First-principles data

compound	symmetry	case	experiment	theory	result
SrHfS3	P3m1	-	-	GW (G0W0 from PBE)	calculated band gap 2.35 eV
Ni3Cu3Sn2	Pm	-	-	MACE-MPA-0 (machine-learned potential)	lowest zone-centre optic mode frequency (negative when imaginary) 77.61 1/cm
rhombohedral K<sub>4</sub>CdP<sub>2</sub>	R-3m, No. 166	-	-	r2SCAN	lowest zone-centre optic mode frequency (negative when imaginary) 52.24 1/cm
orthorhombic Cd<sub>3</sub>HgSe<sub>2</sub>Te<sub>2</sub>	Pmm2, No. 25	(001)-plane biaxial strain: -3%, cell clamped out of plane	-	B3PW91	calculated minimum direct energy gap 1.412 eV
tetragonal Ni<sub>2</sub>CN	P4/mmm, No. 123	in the unit cell of V<sub>2</sub>CN	-	PBE	mean distance to the closest neighbouring atom 2.068 Å; ⟨d⟩ from the Ni site to its 6 NNs 2.069 Å
Ta2O5	Cmmm	-	Ta2O5 (β): formation enthalpy = -489 kcal/mol (powder, 298.15 K, combustion bomb calorimetry)	SevenNet-0+D3(BJ) (machine-learned potential)	formation enthalpy -2.87 eV per atom
PbRu2TiO6	R3	-	-	CHGNet 0.3.0 (machine-learned potential)	elastic stiffness constant C<sub>44</sub> 20.85 GPa; Poisson's ratio ν<sub>H</sub> in the Hill approximation 0.423; longitudinal wave velocity of the polycrystalline aggregate 4.763 km s⁻¹; transverse elastic wave velocity in the polycrystal 1.741 km s⁻¹; θ<sub>D</sub> from elastic constants 256.4 K
tetragonal BaHfS<sub>3</sub>	P4mm, No. 99	-	-	MACE-MPA-0 (machine-learned potential)	formation enthalpy -1.82 eV per atom
hexagonal MnSb	-	-	volume = 21.26 Å³/atom (diffraction)	PET-OMat-S (machine-learned potential)	cell volume per atom 20.1 Å3/atom
CaSc2HfO6	P4/mmm	-	-	SevenNet-0 (machine-learned potential)	lowest zone-centre optic mode frequency (negative when imaginary) -277.9 1/cm
Cu3Au-type Pt<sub>3</sub>Sn	-	-	-	PBEsol	mean density of states in a window of roughly ±0.2 eV centred on E<sub>F</sub> 0.298 states/eV per atom; mean Fermi speed 3.082 10⁵ m/s
monoclinic PtPdNi<sub>2</sub>	C2/m, No. 12	-	-	MACE-MPA-0 (machine-learned potential)	cell volume per atom 13.5 Å3/atom
rhombohedral Ga<sub>2</sub>Al<sub>3</sub>P<sub>2</sub>As<sub>3</sub>	R3m, No. 160	-	-	MACE-MPA-0+D3(BJ) (machine-learned potential)	formation enthalpy -0.43 eV per atom
trigonal ScCu<sub>2</sub>InO<sub>4</sub>	P-3m1, No. 164	under biaxial strain of -1% in the (0001) plane	-	r2SCAN	lowest zone-centre optic mode frequency (negative when imaginary) 44.45 1/cm
trigonal CrZr<sub>4</sub>NbN<sub>6</sub>	P-3m1, No. 164	in the unit cell of CrTi<sub>4</sub>NbN<sub>6</sub>	-	LDA	magnetization M 0.14 Bohr magnetons per atom
zinc-blende SiGe	F-43m	-	-	r2SCAN	cell volume per atom 21.3 Å3/atom